formula	symmetry	system	theory	atomic volume [Å^3/atom]	expt.
KNa2ErI6	C2	-	r2SCAN+rVV10	39	-
Ca2MgSi2O7	P-421m	-	r²SCAN	13	volume = 12.81 Å³/atom (diffraction)
rhombohedral ordered Ba0.5Sr0.5O	R-3m, #166	-	HSE	19	-
trigonal Pt2InS3	P-3m1, #164	-	r2SCAN+rVV10	19	-
tetragonal Hg2SnSiP4	I-4, #82	-	HSE	23	-
rhombohedral Al53SbN54	R3, #146	-	r²SCAN	11	-
tetragonal RuBe4Cd3Sn8P16	I-4, #82	-	r²SCAN	22	-
orthorhombic Ti2NbSn	Cmcm, #63	-	r²SCAN	18	-
RbTa(PO4)2	C2/m	-	r2SCAN+rVV10	15	-
LaVO3	Pnma	-	r2SCAN+U	12	volume = 12.11 Å³/atom (diffraction)
BaSc17B36	R-3m	no spin	r²SCAN	10	-
Ba4Ge2Te5Se3	P1	-	r2SCAN+rVV10	35	-
orthorhombic CsPd5As3	Cmcm, #63	-	r²SCAN	20	-
tetragonal Y8Ta8Pt48O	I4mm, #107	without spin polarization	r²SCAN	16	-
YFeSi	P4/nmm	-	r2SCAN+rVV10	18	-
rhombohedral VFeCo4Ga2	R-3m, #166	-	r²SCAN	12	-
tetragonal Ga4SnSb2Se	I-42m, #121	-	HSE06+D3	27	-
Pt6InSn	Fm-3m	-	r²SCAN	16	-
tetragonal AgCuCdSnSe4	I-4, #82	-	r2SCAN+rVV10	26	-
orthorhombic Pd3Bi2As	Cmc21, #36	-	r²SCAN	21	-
1T-HfS2	P-3m1, #164	-	r2SCAN+rVV10	22	-
TiCoRh2	P4/mmm	no spin	r²SCAN	13	-
tetragonal Sr2CuN2	I4/mmm, #139	-	r²SCAN	18	-
trigonal Ba4Ir2O9	P-3m1, #164	-	r²SCAN	16	-
triclinic CsSnSe3	P-1, #2	-	r2SCAN+rVV10	32	-
orthorhombic CaSc2O4	Pnma, #62	-	r²SCAN	12	volume = 11.80 Å³/atom (diffraction)
tetragonal WBe8Sn3Si4P16	I-4, #82	-	r²SCAN	18	-
triclinic PdGa7Al8Sb16	P1, #1	-	GGA-PBEsol	29	-
tetragonal Gd2Si	I4/mcm, #140	-	r²SCAN	26	-
tetragonal Ru5ZnSi4	P4/mmm, #123	-	r²SCAN	13	-
SrPrCu2Ge2	P-3m1	-	r²SCAN	22	-
orthorhombic K2Ag2GeS4	Fddd, #70	-	r2SCAN+rVV10	24	K2Ag2GeS4 (C2/c): volume = 24.66 Å³/atom (diffraction)